Task: estimate the MACE-MPA-0 (machine-learned potential) result for SnTi2Ba3O9 [Cm].
Answer: V/N 13.6 Å³/atom

Q: What does PET-OMat-S (machine-learned potential) give for SnNiMn5Ge [Amm2]?
A: The heat of formation is 0.00 eV atom⁻¹.

Q: What does LDA give for ordered AlP0.5As0.5 [R3m]?
A: The lowest ω_opt(Γ) (< 0 if imaginary) is 86.31 cm^-1.

Q: What does PBEsol give for Si2CN4 [Aea2] (+1% biaxial strain in the (001) plane)?
A: The effective mass of electrons is 1.04 m_e.

Q: What does r2SCAN+D3(BJ) give for ZnHgSSe [P3m1]?
A: The heat of formation is -0.57 eV atom⁻¹.

Task: estimate the HSE06@PBE result for Mg2GeO4 [Fd-3m] (+1% biaxial strain in the (110) plane).
Answer: calculated bandgap energy 4.95 eV
In experiments on Mg2GeO4 (spinel, Fd-3m), the optical gap is 5.1 eV (film, spectroscopic ellipsometry).

Q: What does PW91 give for ScCu2InO4 [P-3m1]?
A: The calculated bandgap energy is 0.62 eV.

Q: What does PBE give for SnGe5 [C2/m] (biaxially strained by +1% in the (001) plane)?
A: The cell parameter a is 14.00 Å, the unit cell dimension b is 4.227 Å, the unit-cell edge length c is 11.76 Å, the crystallographic density D_x is 5.091 g/cm3, the mean nearest-neighbour distance is 2.528 Å and the shortest center-to-vertex distance in the Sn coordination polyhedron is 2.655 Å.

Q: What does PBE give for Al2CuAg [R3m]?
A: The cell parameter a is 2.886 Å, the unit-cell edge length c is 25.94 Å, the crystallographic density D_x is 6.001 g/cm3, the mean nearest-neighbour distance is 2.661 Å, the shortest center-to-vertex distance in the Cu coordination polyhedron is 2.548 Å and the maximum distance from Cu to its first-shell neighbors is 2.886 Å.

Q: What does PBE+D3(BJ) give for MoWSSe3 [P3m1] ([11-20] axis strained uniaxially by +0.8%)?
A: The cell parameter a is 3.249 Å, the unit-cell edge length c is 25.17 Å, the crystallographic density D_x is 7.883 g/cm3, the mean nearest-neighbour distance is 2.488 Å, the shortest center-to-vertex distance in the S coordination polyhedron is 2.411 Å and the maximum distance from S to its first-shell neighbors is 2.424 Å.

Task: estimate the optB88-vdW result for SnSi2Ge3 [Imm2] (-0.5% uniaxial strain along [001]) (remark: doubtful: the gap is so narrow that the bands may be crossed or inverted).
Answer: calculated E_g^dir 0.119 eV

Task: estimate the LDA result for MnCaS3 [P63mc] (in the SrMnS3 lattice).
Answer: largest local spin magnetic moment μ_spin 2.624 Bohr magnetons

Task: estimate the PET-OMat-S (machine-learned potential) result for calcite-type NiCO3.
Answer: V/N 9.3 Å³/atom
In the lab, NiCO3 (R-3c) shows a volume of 9.05 Å³/atom (diffraction).

Q: What does PET-OMat-S (machine-learned potential) give for NaLi2Sc3N3Cl3 [Cm] (-1.2% biaxial strain in the (010) plane)?
A: The strain energy per atom is 1.820 meV per atom and the half-trace of the in-plane stress tensor (compression negative) is -1.597 GPa.

Task: estimate the PBE result for SnAg2Cl6 [P4/mnc].
Answer: harmonic average of the effective mass of holes over crystal directions 2.457 m_e

Task: estimate the PET-OMAD-S (machine-learned potential) result for BaPbO3 [Imma] (+1% uniaxial strain along [100], other dimensions held).
Answer: lowest ω_opt(Γ) (< 0 if imaginary) 60.00 cm^-1